Simulation summary

ordered Hf₀.₈₇₅Zr₀.₁₂₅O₂ (P1̄, triclinic) by derived from first-order quasi-harmonic phonons in HSE06 (with r2SCAN's k-mesh correction) -> mean linear CTE (300–1000 K) mismatch with 5 × 10⁻⁶/K (HSE06) 1.8 ×10⁻⁶ K⁻¹
K₃CuO₃ (P4₂/mnm, tetragonal), (101) slab by r2SCAN+U -> surface energy per unit area 0.39 J m-2
Ni₃Si₂ (Cmcm, orthorhombic), (010) slab, no spin by r²SCAN -> surface energy per unit area 1.83 J m-2
HfZrOs2 (Fm-3m), spin-orbit: if heavy by Ziman's formula (on r2SCAN's electron-phonon coupling, with PBEsol's spin-orbit correction) -> phonon-limited TCR at 300 K (r2SCAN, including any SOC correction) 0.368 % per K
V₄NiB₄ (Immm, orthorhombic) by GGA-PBEsol -> net magnetic moment μ 0.00 μB per atom
AlSbSe (Pm, monoclinic) by r2SCAN+rVV10 -> net magnetic moment μ 0.00 μB per atom
MoN2 (P63/mmc) by r²SCAN -> ΔH_f -0.41 eV atom⁻¹
Mg3CoO4 (R-3m), temperature: 300 by r2SCAN+U (remark: without scattering by spins) -> phonon thermal conductivity κ_ph in the direction where it is highest, from the Boltzmann equation with r2SCAN+U at 300 K 22.94 W/mK, average κ_L at 300 K without isotope scattering (r2SCAN+U, phonon BTE) 21.30 W/mK, r2SCAN+U phonon thermal conductivity in the a direction at 300 K from Boltzmann transport theory 22.94 W/mK, b-axis lattice thermal conductivity κ_l at T = 300 K from Boltzmann transport theory at the r²SCAN+U level 22.94 W/mK, κ_ph ∥ c (300 K, BTE, r2SCAN with Hubbard U) 14.91 W/mK
VW₇ (Im3̄m, cubic) by r2SCAN+rVV10 -> atomic volume 15.5 Å³ per atom
CoNi2 (Pnma) by r²SCAN -> ΔH_f -0.01 eV atom⁻¹
YAg2Zn2(AsO4)3 (I41/acd), (100) surface by r²SCAN (remark: may be polar) -> surface energy per unit area 0.86 J m-2
BNH₂ (Pmc2₁, orthorhombic) by r2SCAN+rVV10 -> atomic volume 8.8 Å³ per atom; vs expt.: BNH2 (P43212): volume 10.14 Å³/atom (diffraction)
Gd2W2MoO12 (P212121) by HSE06 -> ΔH_f -2.63 eV atom⁻¹
orthorhombic GeSe by r2SCAN+rVV10 -> shear modulus μ 20 GPa, elastic modulus 49 GPa
wilkmanite (Ni₃Se₄), (001) slab by r²SCAN -> work function Φ 5.63 eV
Sr₂HfO₄ (Pbam, orthorhombic), (001) slab by r²SCAN -> surface energy per unit area 1.10 J m-2
Na₄CaFe₃(PO₄)₄ (P1̄, triclinic) by r2SCAN+U (remark: the magnetic order is undecided) -> maximum local moment m_max 3.42 μB, net magnetization 0.15 T, energy change from FM to the most stable non-FM ordering -2 meV per magnetic atom
Na₃Mn₆Ga₂As₆Te₂ (P3̄m1, trigonal), (0001) slab by r²SCAN -> surface energy per unit area 0.29 J m-2
BaSn₃S₄ (R3, rhombohedral) by HSE06, on the structure from r2SCAN+rVV10, of the electrons alone, at long wavelengths -> optical birefringence from the HSE06 hybrid functional 0.102, n (HSE06) 2.701
NaSb5Te8 (P2/m), temperature: 600, bands: hse06, carriers: holes, doping: 19 by phonons at Γ and the response to a field (r2SCAN+rVV10) -> ε_static as supplied to AMSET 114.8, effective polar optical phonon energy ħω_po 16 meV
MgP₂ (P4₁2₁2, tetragonal) by r2SCAN+rVV10 -> crystal density 2.09 g/cm^3, E_compound − E_competing phases 76 meV atom⁻¹, cohesive energy E_c 3.44 eV atom⁻¹
AuAlTe₂ (I4̄2d, tetragonal), (101) slab by r2SCAN+rVV10 -> surface energy per unit area 0.32 J m-2
Rh₇As₅Se₁₁ (R3, rhombohedral), temperature: 600, bands: hse06, carriers: electrons, doping: 19 by perturbation theory (r2SCAN) -> ε_∞ used in AMSET 18.7
V₄MoC₄ (I4/m, tetragonal) by r²SCAN -> net magnetic moment μ 0.00 μB per atom
YW₂Si₂C (P4/mmm, tetragonal) by r²SCAN -> incompressibility 199 GPa
Ti4In2CN (P-3m1) by GGA-PBEsol -> theoretical band gap 0.00 eV
As₃N (R3̄m, rhombohedral) by r2SCAN+rVV10 -> crystal density 5.14 g/cm^3, E_compound − E_competing phases 357 meV atom⁻¹, cohesive energy E_c 3.15 eV atom⁻¹, density of states at the Fermi level 0.21 per eV per atom
LiAlC (F4̄3m, cubic) by TASK -> theoretical min. direct gap minus E_g (TASK mGGA) 2.73 eV
Ho₂Al (Pnma, orthorhombic), (101) slab by r²SCAN -> work function Φ 3.39 eV
cubic SrTaO₃, (100) slab by r²SCAN -> surface energy per unit area 1.17 J m-2
YMg₉ (R3̄m, rhombohedral) by r²SCAN (remark: the magnetic order is undecided) -> maximum local moment m_max 0.08 μB, net magnetization 0.01 T, absolute DOS spin polarization at E_F 3 %, energy change from FM to the most stable non-FM ordering 1 meV per magnetic atom
Y₂InTe₄ (P3m1, trigonal), (0001) slab by r2SCAN+rVV10 -> surface energy per unit area 0.13 J m-2